crystal; space group; system; measured; theory; remark; result
MnP-type NiGe; -; -; -; GGA-PBEsol; -; average DOS within approximately ±0.4 eV of the Fermi level 0.312 states/eV per atom
Ba3Ga2Si2; C2/m; Ge substituting for Si, 1 in 10; -; r²SCAN; -; average DOS within approximately ±0.4 eV of the Fermi level 0.399 states/eV per atom
beta-Co; -; -; Co (cubic close-packed (fcc), nanocrystalline, Fm-3m): ordered moment 1.8 μB (film, 21.6 nm, for Co, 300 K, SQUID magnetometry); LDA; -; "average DOS within approximately ±0.4 eV of the Fermi level 1.294 states/eV per atom; spin polarization near EF -43.22 %; largest atomic spin magnetic moment 1.626 μ_B"
PtLa2Si2; No. 12; -; -; HSE; -; average DOS within approximately ±0.4 eV of the Fermi level 0.441 states/eV per atom
Al9CoRuMo; No. 1; neutral vacancy on the aluminum sublattice (site 4 of 5), periodic cell with 36 atoms; -; r²SCAN; -; "average DOS within approximately ±0.4 eV of the Fermi level 0.310 states/eV per atom; spin polarization near EF -19.54 %; total spin magnetic moment of the cell 5.18 μ_B; largest atomic spin magnetic moment 1.651 μ_B"
Al3RuTa2; No. 194; -; -; GGA-PBEsol; -; average DOS within approximately ±0.4 eV of the Fermi level 0.643 states/eV per atom
CuPS; Pnma; -; -; LDA; -; average DOS within approximately ±0.4 eV of the Fermi level 0.111 states/eV per atom
WHf2Si3C6; No. 156; neutral vacancy on the carbon sublattice (site 3 of 6), periodic cell with 36 atoms; -; HSE; -; average DOS within approximately ±0.4 eV of the Fermi level 0.184 states/eV per atom
PtCoFe6; No. 123; -; -; r²SCAN; -; "average DOS within approximately ±0.4 eV of the Fermi level 0.420 states/eV per atom; spin polarization near EF -40.30 %; largest atomic spin magnetic moment 3.095 μ_B"
Au6CaGe2; No. 123; neutral calcium self-interstitial, periodic cell with 36 atoms; -; LDA; -; average DOS within approximately ±0.4 eV of the Fermi level 0.307 states/eV per atom
SnGe11; No. 21; gallium at the tin position, 1 in every 4 substituted; -; HSE; -; average DOS within approximately ±0.4 eV of the Fermi level 0.098 states/eV per atom
Hf5TiN6; P2/m; Cl substituting for N (site 4 of 4), 1 in 12; -; BEEF-vdW; -; average DOS within approximately ±0.4 eV of the Fermi level 0.357 states/eV per atom
Al3Ni2Co; No. 123; neutral cobalt-on-aluminum antisite (site 2 of 3), periodic cell with 48 atoms; -; GGA-PBEsol; -; "average DOS within approximately ±0.4 eV of the Fermi level 0.561 states/eV per atom; spin polarization near EF -6.99 %; total spin magnetic moment of the cell 4.957 μ_B; largest atomic spin magnetic moment 1.514 μ_B"
Mo3WTa; No. 107; vanadium at the tungsten position, 1 in every 5 substituted; -; r2SCAN+SOC; -; average DOS within approximately ±0.4 eV of the Fermi level 0.407 states/eV per atom
D019 Mn3Ge; -; -; ordered moment 2.2 μB (hexagonal, breathing kagome, for Mn, 10 K, polarized neutron diffraction); HSE; -; "average DOS within approximately ±0.4 eV of the Fermi level 0.523 states/eV per atom; spin polarization near EF -49.87 %; largest atomic spin magnetic moment 3.992 μ_B"
Hf8Ni4As3P; Cm; -; -; optB88-vdW; -; average DOS within approximately ±0.4 eV of the Fermi level 0.671 states/eV per atom
Al2CuIr2MnZr2; No. 115; platinum at the iridium position (site 1 of 2), 1 in every 8 substituted; -; GGA-PBEsol; -; average DOS within approximately ±0.4 eV of the Fermi level 0.486 states/eV per atom
W5Ta4; No. 139; -; -; GGA-PBEsol; -; average DOS within approximately ±0.4 eV of the Fermi level 0.648 states/eV per atom
rock salt HfC; No. 225; sodium at the hafnium position, 1 in every 16 substituted; -; HSE; -; average DOS within approximately ±0.4 eV of the Fermi level 0.210 states/eV per atom
tistarite (Ti2O3); -; indium at the titanium position, 1 in every 16 substituted; -; HSE; doubtful: a missing or small moment may come from starting with too little spin, or none; average DOS within approximately ±0.4 eV of the Fermi level 0.101 states/eV per atom
Hf2VAuC; P4/mmm; neutral V vacancy, 30-atom cell; -; N12; -; "average DOS within approximately ±0.4 eV of the Fermi level 0.699 states/eV per atom; spin polarization near EF -0.90 %; total spin magnetic moment of the cell 4.212 μ_B; largest atomic spin magnetic moment 0.942 μ_B"
Al3InPd4La2; No. 21; neutral vacancy on the palladium sublattice (site 2 of 3), periodic cell with 30 atoms; -; GGA-PBEsol; -; average DOS within approximately ±0.4 eV of the Fermi level 0.626 states/eV per atom
Ba2Au5Ge3; P-4m2; neutral Au vacancy (site 4 of 4), 30-atom cell; -; HSE; -; average DOS within approximately ±0.4 eV of the Fermi level 0.298 states/eV per atom
PtTe2; No. 164; sodium at the platinum position, 1 in every 9 substituted; -; r²SCAN; doubtful: it relaxed to a cell whose proportions differ from the given one's by over 8%; average DOS within approximately ±0.4 eV of the Fermi level 0.426 states/eV per atom
PtRh2Sc; No. 123; silver at the rhodium position, 12.5% Ag substitution; -; r²SCAN; -; average DOS within approximately ±0.4 eV of the Fermi level 0.843 states/eV per atom
InNi5Ca; No. 12; silver at the nickel position (6-fold site), 1 in every 30 substituted; -; r²SCAN; -; "average DOS within approximately ±0.4 eV of the Fermi level 0.832 states/eV per atom; spin polarization near EF -36.31 %; total spin magnetic moment of the cell 7.843 μ_B; largest atomic spin magnetic moment 0.478 μ_B"
Ag5IrCa6; No. 12; palladium at the silver position (next to 8 Ca), 1 in every 15 substituted; -; mBEEF; -; average DOS within approximately ±0.4 eV of the Fermi level 0.522 states/eV per atom
Rh4ZrLa2Sb3; No. 115; bismuth at the antimony position (5-fold site), 1 in every 9 substituted; -; HSE; -; average DOS within approximately ±0.4 eV of the Fermi level 0.497 states/eV per atom
Mg5Pd; P4/mmm; neutral Mg-on-Pd antisite, 24-atom cell; -; rMS-RPBEl; -; average DOS within approximately ±0.4 eV of the Fermi level 0.384 states/eV per atom
Ir4NbLa2Ge3; No. 115; neutral vacancy on the lanthanum sublattice, periodic cell with 30 atoms; -; BLYP; -; average DOS within approximately ±0.4 eV of the Fermi level 0.634 states/eV per atom
Mg4Al7Ge; C2; close pair; -; HSE; -; average DOS within approximately ±0.4 eV of the Fermi level 0.377 states/eV per atom
TiZr5N6; No. 12; -; -; HSE12s; -; average DOS within approximately ±0.4 eV of the Fermi level 0.331 states/eV per atom